Computed values

Formula; Symmetry; Case; measured; Method; Result
La3FeSb; P4mm; -; -; PET-OMat-S (machine-learned potential); bulk modulus 44 GPa
Ge7Sn9; P3m1; -; -; GGA-PBEsol; bulk modulus 51 GPa
RbNaMgO2; C2/c; -; -; TM; volume 15.8 Å3/atom
Ru5Pt; P-62m; -; -; PET-MAD-S 1.6 (machine-learned potential); ΔEf 0.00 eV atom⁻¹
NaCdIrH6; F-43m; -; -; GGA-PBEsol; ΔEf -0.23 eV atom⁻¹
YIn3GaN5; R3m; -; -; HSE; calculated Eg 1.22 eV
ZnNiSb2; P-3m1; on the lattice of AuNiSb2; -; GGA-PBEsol; "density of states N(E) averaged over approximately EF ± 0.2 eV 0.411 states/eV per atom; average electron speed at the Fermi level 6.379 10⁵ m/s; free-carrier plasma energy averaged over all directions 5.316 eV; intraband plasma energy for polarisation parallel to the basal plane 5.408 eV; free-carrier plasma energy in the c direction 5.127 eV; product of resistivity and electron mean free path, averaged over directions 13.54 10⁻¹⁶ Ω m²"
antifluorite Li2O; -; +1.6% biaxial strain in the (110) plane; "unstrained Li2O (Fm-3m): electronic permittivity 2.68 (infrared reflectivity); unstrained Li2O (cubic, Fm-3m): refractive index 1.644 (at 589 nm, 298 K)"; GGA-PBEsol; "lowest optical-branch frequency at the BZ center (negative for an imaginary mode) 402.6 1/cm; mean clamped-ion dielectric constant 2.953; long-wavelength refractive index n∞ averaged over polarisation directions 1.718"
Mg10GdY; C2/m; -; -; LDA; "density of states N(E) averaged over approximately EF ± 0.4 eV 0.973 states/eV per atom; spin polarization around the Fermi energy -34.53 %; largest local spin magnetic moment μ_spin 7.093 μB"
YInGa2N4; I-4; -; -; evGW0@r²SCAN; calculated Eg 2.32 eV
HgSn2ZnTe4; C2/m; -; -; LDA; ΔEf -0.18 eV atom⁻¹
NbV3O10; P1; -; -; LDA; electron effective mass 1.01 m0